{"compound": "NaYO2 (sodium yttrium oxide)", "space_group": "P63/mmc, hexagonal", "measured": "NaYO2 (C2/c): volume = 13.62 Å³/atom (diffraction)", "method": "DFT (r2SCAN)", "V/N [Å3/atom]": 14.0}
{"compound": "At3CaCs", "space_group": "P63/mmc, hexagonal", "method": "PET-MAD-S 1.6 (machine-learned potential)", "C44 [GPa]": 4.20, "Hill-averaged Poisson ratio": 0.229, "polycrystalline longitudinal sound velocity [km s⁻¹]": 1.833, "isotropic aggregate V_S [km s⁻¹]": 1.088, "elastic-constant Debye temperature T_D [K]": 97.01}
{"compound": "gittinsite (CaO7Si2Zr)", "measured": "refractive index = 1.736 (gittinsite, at 589 nm)", "method": "DFT (PBEsol)", "average high-frequency dielectric constant": 3.411, "polarization-averaged long-wavelength refractive index": 1.847}
{"compound": "tetragonal YC2", "space_group": "I4/mmm", "method": "N12", "lowest zone-center optical phonon frequency (negative if imaginary) [cm⁻¹]": 333.8}
{"compound": "In5Sr", "space_group": "P6/mmm, hexagonal", "method": "PET-OMAD-S (machine-learned potential)", "remark": "without LO-TO splitting", "ω_max(Γ) [cm⁻¹]": 131}
{"compound": "O8Si3Sn", "space_group": "Pmmm, orthorhombic", "method": "DFT (PBEsol)", "bulk modulus B [GPa]": 259}
{"compound": "Pd2CuZn5", "space_group": "I4/mmm", "method": "DFT (r2SCAN)", "theoretical density [g cm⁻³]": 9.220, "nearest-neighbor distance averaged over all atoms [Å]": 2.656, "unit-cell edge length a [Å]": 5.456, "c lattice constant [Å]": 7.300, "mean bond length between the Pd site and its 12 nearest neighbours [Å]": 2.680}
{"compound": "Pb4ZnS3Se2", "space_group": "I4mm", "method": "vdW-DF3-opt1", "V/N [Å3/atom]": 25.4}
{"compound": "N3WY", "space_group": "Pm, monoclinic", "method": "DFT (PBEsol)", "remark": "without LO-TO splitting", "ω_max(Γ) [cm⁻¹]": 916}
{"compound": "TaN", "space_group": "P-62m", "system": "+1.6% biaxial strain in the (0001) plane, other dimensions held", "method": "DFT (PBEsol)", "mean density of states in a window of roughly ±0.2 eV centred on E_F [states/eV per atom]": 0.101, "E_strained − E_unstrained [meV/atom]": 13.62, "average of the two in-plane principal stresses (tension taken as positive) [GPa]": 11.74}
{"compound": "MgZnY4Sc2N2", "space_group": "I4/mmm", "method": "HSE12s", "mean density of states in a window of roughly ±0.4 eV centred on E_F [states/eV per atom]": 0.476, "Voigt–Reuss–Hill shear modulus [GPa]": 63.30, "VRH-averaged elastic modulus E [GPa]": 153.2, "highest zone-center phonon frequency of the computed cell [cm⁻¹]": 525.3, "Hill-averaged Poisson ratio": 0.211, "polycrystalline longitudinal sound velocity [km s⁻¹]": 6.204}
{"compound": "ZnSiN2 (zinc silicon nitride)", "space_group": "R3m, rhombohedral", "method": "DFT (PBEsol)", "heat of formation [eV per atom]": -0.62}
{"compound": "Cl2Rb", "space_group": "I4/mmm, tetragonal", "system": "with the lattice vectors of CsCl2", "method": "DFT (r2SCAN)", "static relative permittivity": 8.6}
{"compound": "AgBr6Fr2Lu", "space_group": "Fm-3m, cubic", "system": "uniaxial strain ε = +0.75% along [110]", "method": "hybrid DFT (HSE06)", "calculated VBM–CBM gap [eV]": 4.25}
{"compound": "ScRhCuSi", "space_group": "F-43m", "method": "optB88-vdW", "heat of formation [eV per atom]": -0.55}
{"compound": "La2Se6Tl3Y", "space_group": "C2/m, monoclinic", "method": "DFT (PBEsol)", "conduction-band effective mass [mₑ]": 0.70}
{"compound": "Ba2CuO6Te", "space_group": "I4/mmm, tetragonal", "method": "DFT (r2SCAN)", "remark": "doubtful: two programs disagree under PBEsol", "unit-cell edge length a [Å]": 5.601, "c lattice constant [Å]": 8.673, "nearest-neighbor distance averaged over all atoms [Å]": 2.119}
{"compound": "Pb3MgPtTe5", "space_group": "R3m", "method": "PET-OMat-S (machine-learned potential)", "C44 [GPa]": 23.42, "Hill-averaged Poisson ratio": 0.355, "polycrystalline longitudinal sound velocity [km s⁻¹]": 2.844, "isotropic aggregate V_S [km s⁻¹]": 1.347, "elastic-constant Debye temperature T_D [K]": 144.9}
{"compound": "AgAl3Cu2", "space_group": "P4/mmm, tetragonal", "method": "DFT (PBEsol)", "mean density of states in a window of roughly ±0.2 eV centred on E_F [states/eV per atom]": 0.346, "C11 [GPa]": 124.5, "C12 [GPa]": 115.4, "C13 [GPa]": 113.5, "C33 [GPa]": 101.4, "C44 [GPa]": -0.60}
{"compound": "Sr2PbO4 (strontium orthoplumbate)", "space_group": "Cmce, orthorhombic", "method": "DFT (r2SCAN)", "remark": "doubtful", "hole effective mass (harmonic mean over directions) [mₑ]": 0.741}
{"compound": "Al4As2NP", "space_group": "I-4, tetragonal", "method": "DFT (LDA)", "bulk modulus B [GPa]": 99}
{"compound": "Ag3CoPd2Sc3Zn3", "space_group": "Imm2, orthorhombic", "method": "AM05", "mean density of states in a window of roughly ±0.4 eV centred on E_F [states/eV per atom]": 0.612, "DOS spin polarization near E_F [%]": -5.71, "maximum local spin moment [μB]": 0.729}
{"compound": "InF", "space_group": "I4/mmm", "method": "B1WC", "calculated minimum vertical band gap [eV]": 2.645}
{"compound": "hexagonal GaTe", "space_group": "P63/mmc", "system": "+2.4% uniaxial strain along [1-100]", "method": "r²SCAN+D3(BJ)", "lowest zone-center optical phonon frequency (negative if imaginary) [cm⁻¹]": 15.59}
{"compound": "CS2 (carbon bisulfide)", "space_group": "R-3c, rhombohedral", "method": "rev-vdW-DF2", "calculated VBM–CBM gap [eV]": 2.83}
{"compound": "MgO4ScW", "space_group": "Imma, orthorhombic", "method": "DFT (PBEsol)", "heat of formation [eV per atom]": -2.52}
{"compound": "Ta3NbCo4Ge4", "space_group": "P-43m", "system": "+0.5% uniaxial strain along [110]", "method": "rVV10", "E_strained − E_unstrained [meV/atom]": 0.304, "σ_uniaxial (tensile > 0) [GPa]": 1.224}
{"compound": "Al3As2Sb", "space_group": "P31m, trigonal", "method": "DFT (PBEsol)", "V/N [Å3/atom]": 24.9}
{"compound": "Be2STe3Zn2", "space_group": "Pm, monoclinic", "method": "r²SCAN+SOC", "remark": "doubtful", "hole effective mass (harmonic mean over directions) [mₑ]": 0.311}
{"compound": "BaGa2In2", "space_group": "I4/mmm, tetragonal", "system": "P = 6 GPa", "method": "AM05", "V/N [Å3/atom]": 22.9}
{"compound": "Y5InN6", "space_group": "P2/m", "method": "PET-MAD-S 1.6 (machine-learned potential)", "Voigt–Reuss–Hill shear modulus [GPa]": 102.1, "VRH-averaged elastic modulus E [GPa]": 251.4, "highest zone-center phonon frequency of the computed cell [cm⁻¹]": 575.0, "Hill-averaged Poisson ratio": 0.232, "polycrystalline longitudinal sound velocity [km s⁻¹]": 6.872, "isotropic aggregate V_S [km s⁻¹]": 4.061}
{"compound": "In2Al3PAs4", "space_group": "I-4m2", "system": "at 8 GPa", "method": "DFT (r2SCAN)", "unit-cell edge length a [Å]": 3.981, "c lattice constant [Å]": 28.10, "theoretical density [g cm⁻³]": 4.783, "nearest-neighbor distance averaged over all atoms [Å]": 2.405, "minimum distance from In to its nearest neighbors [Å]": 2.536, "distance from indium to the furthest atom in its first coordination sphere [Å]": 2.538}